DFT results

- SrSn3O4 (Cm): rev-vdW-DF2 density 5.904 g/cm³, mean distance to the nearest neighbour 2.178 Å, lattice constant a 5.116 Å, lattice constant b 4.800 Å, lattice constant c 11.64 Å, β of the conventional cell 92.67 °
- In2PBi (P3m1): LDA (remark: doubtful: it includes the strain energy of another functional's geometry) formation energy 0.0 eV/atom
- AgScO2 (I4_1/amd): MACE-MPA-0+D3(BJ) (machine-learned potential) volume 12 Å³/atom
- SnTe2 (Fd-3m), +3% biaxial strain in (001), no Poisson relaxation: r²SCAN density of states within about 0.4 eV of the Fermi level 0.529 states/eV per atom
- HfZrN2 (P4/mmm): WC volume 12 Å³/atom
- SiWO5 (I4mm), pressure: 3 GPa: HSEsol calculated smallest direct gap 3.059 eV
- Sc4In3N7 (C2/m): PBEsol hole mass (harmonic mean over directions) 0.467 m_e
- CdZnSn2O6 (R3), R3 order with 23% unlike pairs: PBEsol (remark: doubtful: it includes the strain energy of another functional's geometry) energy relative to the R3 order with 46% unlike pairs 65.52 meV/atom
- Cs2AgYCl6 (Fm-3m), fixed Cs2NaYCl6 cell: LDA hole mass (harmonic mean over directions) 0.847 m_e
- InGaPAs (R3m): GFN1-xTB (tight binding) (remark: without LO-TO splitting) highest zone-center phonon 319 cm-1
- ordered Mg0.375Cd0.625Te (Pm): HSE06@PBE calculated smallest direct gap 1.831 eV
- Fe2W (P6_3/mmc): r2SCAN+rVV10 (remark: doubtful: it includes the strain energy of another functional's geometry) formation energy 0.2 eV/atom
- AlBN2 (P3m1), (0001) in-plane biaxial strain of -1%: PET-OMAD-S (machine-learned potential) energy relative to the unstrained cell 3.087 meV/atom, mean in-plane stress, positive in tension -6.162 GPa
- HfSe2, nanosheet, fixed HfS2 cell: HSE06 calculated band gap 0.6 eV
- ZnO (F-43m): WC volume 12 Å³/atom [expt.: ZnO (P63mc): volume = 11.90 Å³/atom (298 K, diffraction)]
- ordered AlP0.25As0.75 (Amm2), [001]–[010] shear strain: +5.4%: r2SCAN+rVV10 energy relative to the unstrained cell 12.10 meV/atom, shear stress 3.244 GPa
- Ti3Ga (I4/mmm): r²SCAN (remark: doubtful: it includes the strain energy of another functional's geometry) energy relative to the P63/mmc structure 11.57 meV/atom
- GaAlO3 (Pm-3m): MACE-MPA-0 (machine-learned potential) longitudinal speed of sound in a polycrystal 7.257 km/s, transverse speed of sound in a polycrystal 3.921 km/s, elastic Debye temperature 600.2 K
- Fe2CrMoO8 (C2/m): PBE+U formation energy -1.8 eV/atom
- BaSrHfSnO6 (F-43m): PBE electron effective mass 0.35 m_e
- BaSi (Cmcm): rSCAN (remark: doubtful) mean Fermi velocity 3.107 10⁵ m/s
- ZnSnSb2 (P-4m2): PET-OMat-S (machine-learned potential) lowest optical phonon at the zone centre (negative if imaginary) 43.12 cm⁻¹
- Nb6CN2 (P-31m), P-31m order with 33% unlike pairs: WC density of states within about 0.4 eV of the Fermi level 0.378 states/eV per atom
- InGa6As7 (R3m), (11-20) in-plane biaxial strain of -1.6%: PBEsol volume 23 Å³/atom
- alpha-quartz SiO2 (P3221), +1% biaxial strain in the (0001) plane: PBE energy relative to the unstrained cell 0.344 meV/atom, mean in-plane stress, positive in tension 0.793 GPa
- K2ZrWSe6 (P4/mmm): PBEsol volume 26 Å³/atom
- rock-salt CaTe: GW (G₀W₀@PBE) calculated band gap 3.0 eV [expt.: optical gap = 4.1 eV]
- WTeSe, sheet, +1.5% biaxial strain in its plane: PBEsol mean distance to the nearest neighbour 2.592 Å, height between the outermost atoms 3.725 Å, shortest distance from W to its first shell of neighbours 2.532 Å, longest distance from W to its first shell of neighbours 2.716 Å
- Mo5Si3 (I4/mcm), fixed Mo5Ge3 cell: PBE density of states within about 0.4 eV of the Fermi level 0.707 states/eV per atom
- PdAs6H12O4 (C2/m): rev-vdW-DF2 calculated band gap 1.2 eV
- SnZnSSe, nanosheet: LAK (remark: doubtful) ionization potential 4.9 eV
- ScAlO3 (C2/m), (001) in-plane biaxial strain of +4.5%: PBEsol longest distance from Sc to its first shell of neighbours 2.272 Å, strain normal to the (001) plane -2.389 %